When Sc4Sb2PSe (P4/mmm) is calculated with HSE06 hybrid DFT, the B_0 is 83 GPa.

When intermetallic Ti2CoAl5 (P4/mmm) is calculated with EAM (force field), the lowest zone-center optical phonon frequency (negative if imaginary) is 103.0 cm^-1.

We ran DFT-LDA on Mg2ZnSnO4 (magnesium zinc tin oxide) (C2/m) (remark: doubtful: it relaxed to a cell whose proportions differ from the given one's by over 8%) and found that its volume per atom is 11.0 Å³ per atom.

Measurements on FePd3 (Pm-3m) find an ordered moment of 3 μB (for Fe, atomically ordered, neutron diffraction). We ran DFT-LDA on L12 FePd3 (Pm-3m) and found that its density of states N(E) averaged over approximately E_F ± 0.2 eV is 1.019 states/eV per atom, its average band velocity magnitude at E_F is 2.716 10⁵ m/s, its degree of spin polarisation around E_F is -51.46 % and its maximum local spin moment is 3.132 μB.

Experiment gives unstrained NaTiSe4 (P21/c) a volume of 23.86 Å³/atom (diffraction). When NaTiSe4 (P21/c) (+1% biaxial strain in the (010) plane) is calculated with DFT-LDA, the volume per atom is 23.0 Å³ per atom.

We ran DFT (PBEsol) on intermetallic MnAg2Sn (Fm-3m) and found that its total magnetic moment per atom is 1.04 μB/atom.

We ran PET-OMat-S (machine-learned potential) on LaInS2 (lanthanum indium sulfide) (R-3m) ((0001) plane strained biaxially by +3%, remaining dimensions unchanged) and found that its elastic strain energy is 15.04 meV per atom and its average of the two in-plane principal stresses (tension taken as positive) is 2.622 GPa.

We ran HSE06+D3(BJ) on Ta2PdS6 (tantalum palladium sulfide) (C2/m) (+2% biaxial strain parallel to (100)) and found that its theoretical smallest direct gap is 0.939 eV, its elastic strain energy is 7.654 meV per atom and its average of the two in-plane principal stresses (tension taken as positive) is 3.245 GPa.

When CaLaSn4 (F-43m) is calculated with DFT-LDA, the theoretical energy gap is 0.00 eV.

We ran rSCAN on Ga2SbBi (P-4m2) and found that its theoretical energy gap is 0.00 eV.

When intermetallic Ag2Sn5 (C2/m) (at the lattice parameters of Ag2In5) is calculated with DFT (PBEsol), the average nearest-neighbor distance is 2.997 Å and the average of the 12 shortest interatomic distances from the Sn site is 3.206 Å.

When Mn5Fe2Pt3 (P4/mmm) (on the lattice of Mn5Fe2Ni3) is calculated with HSE06 hybrid DFT, the density of states N(E) averaged over approximately E_F ± 0.2 eV is 0.252 states/eV per atom, the degree of spin polarisation around E_F is 91.63 % and the maximum local spin moment is 4.073 μB.